Calculated properties

Crystal	Symmetry	System	Functional	Remark	Result	experiment
MgAl	P4/mmm, #123	-	MS2	-	electronic density of states near the Fermi level (within about 0.4 eV) 0.395 states/eV per atom	-
Fe2AsO5	I41/amd, #141	in the unit cell of Fe2PO5	PBEsol	doubtful	electronic density of states near the Fermi level (within about 0.4 eV) 0.361 states/eV per atom	-
Ti7NbC4	R3m, #160	(10-10) biaxial strain, ε = +1.2%	PBE	-	electronic density of states near the Fermi level (within about 0.4 eV) 0.571 states/eV per atom; strain energy 2.711 meV atom⁻¹; avg. in-plane stress (+ = tension) 3.001 GPa	-
WCu5	P6322	at 6 GPa	LAK	-	electronic density of states near the Fermi level (within about 0.4 eV) 0.564 states/eV per atom	-
HfZrNb2O8	P2/m, #10	under uniaxial strain of +3% in the [010] direction	PBE	doubtful: the average over energy may be far from the value at the Fermi level itself, and can even change the other way	electronic density of states near the Fermi level (within about 0.4 eV) 0.634 states/eV per atom	-
MoTiS4	P-3m1, #164	-	LDA	doubtful: the average over energy may be far from the value at the Fermi level itself, and can even change the other way	electronic density of states near the Fermi level (within about 0.4 eV) 0.227 states/eV per atom	-
W2MoVS8	Pmm2, #25	+1.5% biaxial strain parallel to (010), zero out-of-plane strain	PBE+D3(BJ)	-	electronic density of states near the Fermi level (within about 0.4 eV) 0.234 states/eV per atom; strain energy 6.340 meV atom⁻¹; avg. in-plane stress (+ = tension) 3.993 GPa	-
Sn7Si5	P3m1, #156	-	revPBE	-	electronic density of states near the Fermi level (within about 0.4 eV) 0.117 states/eV per atom	-
AuIn5Se8	F-43m	-	r2SCAN	-	electronic density of states near the Fermi level (within about 0.4 eV) 0.244 states/eV per atom	-
SbVS4	P-6m2, #187	without spin polarization	r2SCAN	doubtful	electronic density of states near the Fermi level (within about 0.4 eV) 0.569 states/eV per atom	-
NbMoSn2S8	Pmm2, #25	-	SCAN	-	electronic density of states near the Fermi level (within about 0.4 eV) 0.362 states/eV per atom	-
Zr2TiTaSi8	P2, #3	+3.38% shear deformation between [100] and [010]	PBE	-	electronic density of states near the Fermi level (within about 0.4 eV) 0.260 states/eV per atom	-
NbSiC2	P3m1, #156	(0001) biaxial strain, ε = +2%	PBE	doubtful: the average over energy may be far from the value at the Fermi level itself, and can even change the other way	electronic density of states near the Fermi level (within about 0.4 eV) 0.314 states/eV per atom	-
schreibersite (triiron phosphide)	-	-	PBE	-	electronic density of states near the Fermi level (within about 0.4 eV) 0.914 states/eV per atom; spin polarization near EF -32.59 %; largest local magnetic moment (spin contribution) 2.211 μB	ordered moment = 1.25 μB (for Fe, neutron diffraction)
Ti5Ga4	P63/mcm, #193	under uniaxial strain of +1% in the [0001] direction	optB88-vdW	-	electronic density of states near the Fermi level (within about 0.4 eV) 1.101 states/eV per atom	-
Sc2Ge2Te5	P-3m1, #164	P-3m1 ordering, 0% unlike pairs	r2SCAN	-	electronic density of states near the Fermi level (within about 0.4 eV) 0.474 states/eV per atom	-